Simulation summary

When Ba2TbNbO6 (#87) is calculated with revPBE+D3, the lattice constant a is 5.971 Å and the lattice constant c is 8.545 Å. As measured, it has a = 5.984, c = 8.482 Å (diffraction).